Calculated properties

TASK run on Nb₂MoCo (P4/mmm, #123), +1.2% [001] uniaxial strain finished: net magnetic moment μ = 0.35 μ_B/atom
SG4 run on YScV₂O₈ (I-4m2, #119) finished: CBM effective mass = 1.10 m₀
r2SCAN run on Mg₂SnSiN₄ (I-4, #82) finished: static dielectric constant κ = 8.9
LDA+SOC run on D019 WCo₃, -3% [0001] uniaxial strain finished: net magnetic moment μ = 0.06 μ_B/atom
r2SCAN+D3(BJ) run on Ir₄P₄Te₃S (R3, #146) finished: average volume per atom = 17.6 Å³ per atom
BLYP run on Li₅InF₈ (I-4m2, #119) (remark: doubtful: it includes the strain energy of another functional's geometry) finished: enthalpy of formation = -2.91 eV/atom
PBEsol run on AlN (F-43m, #216), -3% (001) biaxial strain (remark: without LO-TO splitting) finished: highest phonon wavenumber at q = 0 (without LO–TO splitting) = 699 1/cm [expt.: AlN (F-43m): highest zone-centre phonon 646 cm⁻¹ (film, infrared spectroscopic ellipsometry)]
PBEsol+SOC run on Mg₃ZrIr₄ (P4/mmm, #123) finished: density of states within about 0.2 eV of the Fermi energy = 0.408 states/eV per atom